DFT-PBEsol predicts that Ruddlesden–Popper Ta2SrK2O7 (at p = 12 GPa) has a theoretical minimum vertical band gap of 2.361 eV.

mTASK gives BeK2Rb2AsP [R3m, no. 160] (under uniaxial strain of -1% in the [11-20] direction) a theoretical minimum vertical band gap of 3.896 eV.

M05-2X gives Al3InP3Sb [Amm2, no. 38] a theoretical minimum vertical band gap of 2.771 eV.

DD-RSH-CAM predicts that ZnTe (zinc telluride) [F-43m, no. 216] has a theoretical minimum vertical band gap of 2.413 eV. When ZnTe (F-43m) is measured, the band gap is 2.25 eV (cubic, 300 K).

DFT-PBEsol gives ZnSiN2 [R-3m] (at 2 GPa) a theoretical minimum vertical band gap of 2.827 eV.

DFT (LDA) predicts that Pb3SnO6 [R-3] has a theoretical minimum vertical band gap of 1.447 eV.

vdW-DF-cx predicts that TiLa2MgO6 [C2/m, no. 12] (+2.4% strain along the [001] axis, no transverse cell relaxation) has a theoretical minimum vertical band gap of 3.296 eV.

SCAN gives ZnLi2Si [F-43m, no. 216] a theoretical minimum vertical band gap of 1.349 eV.

SCAN gives AlInCl6 [C2, no. 5] a theoretical minimum vertical band gap of 4.541 eV.

HSE06+D3(BJ) gives GaHgBr4 [P-1, no. 2] a theoretical minimum vertical band gap of 3.598 eV.

DFT-PBEsol predicts that Be4CdS2Se3 [Imm2, no. 44] has a theoretical minimum vertical band gap of 2.047 eV.

N12-SX predicts that PbHfO3 (lead hafnate) [R3m, no. 160] (-2.25% biaxial strain parallel to (0001)) has a theoretical minimum vertical band gap of 4.304 eV. Experiment gives unstrained PbHfO3 (perovskite, Pbam) a band gap of 3.4 eV (optical measurement).

vdW-DF-C09 gives Ga4TeSeS2 [Cm, no. 8] (+2% biaxial strain parallel to (100)) a theoretical minimum vertical band gap of 0.324 eV.

HSE12 predicts that AlCs2H5 [P4/mmm, no. 123] has a theoretical minimum vertical band gap of 3.993 eV.

DD-r2SCANH predicts that Ba2InPO6 [Fm-3m] has a theoretical minimum vertical band gap of 3.256 eV.

DFT-HSE06 gives ScNbO4 (scandium niobate) [I41/amd, no. 141] a theoretical minimum vertical band gap of 5.175 eV. In the lab, ScNbO4 (monoclinic wolframite-type, P2/c) shows a band gap of 4.8 eV (powder, UV-vis diffuse reflectance).

MN15 predicts that BaKSb [P63/mmc, no. 194] has a theoretical minimum vertical band gap of 1.464 eV.

r2SCAN0 predicts that ZnRbNaS2 [P3m1, no. 156] has a theoretical minimum vertical band gap of 3.003 eV.

DFT (LDA) gives GaSc3O6 [P-3m1, no. 164] a theoretical minimum vertical band gap of 2.429 eV.

r2SCAN+D3(BJ)-ATM gives KGaO2 (potassium metagallate) [P63/mmc, no. 194] (in the KScO2 lattice) a theoretical minimum vertical band gap of 3.035 eV.

HSE12s gives YVO4 [P2/c] (on the lattice of InVO4) a theoretical minimum vertical band gap of 4.021 eV. In the lab, unstrained YVO4 (I41/amd) shows an optical gap of 4.0 eV (absorption edge, approximate).

DFT (LDA) predicts that pyrophyllite dehydroxylate (Al2Si4O11) (+1.5% strain along the [010] axis, no transverse cell relaxation) has a theoretical minimum vertical band gap of 4.207 eV.

DFT-HSE06 gives Ag2CaS2 [P-3m1, no. 164] a theoretical minimum vertical band gap of 1.869 eV.

DFT-HSE06 gives Al4NAs2Sb [I-4] a theoretical minimum vertical band gap of 0.826 eV and a direction-averaged hole mass mh (harmonic mean) of 0.342 m₀.